DFT results

[BEEF-vdW] MgGa₂Se₂Te₂ in #5, (100) biaxial strain, ε = +2%: strain energy per atom = 3.020 meV/atom, mean in-plane stress (negative in compression) = 0.818 GPa
[DSH] ZnN₆ in #5, (001) biaxial strain, ε = -2.4%: calculated energy band gap = 6.58 eV
[DFT (r2SCAN)] alpha-cristobalite germania, (100) biaxial strain, ε = -1.5%: strain energy per atom = 1.135 meV/atom, mean in-plane stress (negative in compression) = -0.843 GPa
[hybrid DFT (HSE06)] Cr₂Pt₃ in #139 (remark: doubtful: it relaxed to a cell whose proportions differ from the given one's by over 8%): enthalpy of formation = -0.30 eV per atom
[DFT-PBEsol] In5As2Sb3 in Imm2 (remark: without LO-TO splitting): highest Γ-point phonon frequency = 208 1/cm
[DFT-PBEsol] Ta₅V in #65, (010) biaxial strain, ε = +1.5%: V/N = 17.2 A^3/atom
[hybrid DFT (HSE06)] CoSn₂ (cobalt distannide) in #140: V/N = 17.7 A^3/atom; vs experiment: volume 18.42 Å³/atom (diffraction)
[WC] ScTaAu₈ in #83: D(E) averaged from about 0.4 eV below to about 0.4 eV above E_F = 0.382 states/eV per atom
[DFT-PBEsol] Ba₃SrI₄Br₄ in #6: compression modulus = 30 GPa
[hybrid DFT (HSE06)] La₂Pt in #140: enthalpy of formation = -0.82 eV per atom
[DFT-PBEsol] SrPtSi₂ in #166: Debye temperature from elastic constants = 258.3 K
[AM05] VSi₂ (vanadium disilicide) in #70, (100) biaxial strain, ε = -1%: V/N = 12.2 A^3/atom; vs experiment: unstrained VSi2 (P6422): volume 12.82 Å³/atom (diffraction)
[DFT-PBEsol] Sc₂Mn₂Ni₃Rh in #69: softest optical mode frequency at q = 0 (negative if unstable) = 50.41 1/cm
[DFT (r2SCAN)] Ti₂GeC in #160: enthalpy of formation = -0.89 eV per atom
[hybrid DFT (HSE06)] SrMg₂As₂ in #139: calculated minimum direct band gap = 1.748 eV
[DFT (r2SCAN)] Pb4GeSn3 in Cmm2: longest Pb–X distance (X = first-shell neighbor) = 2.973 Å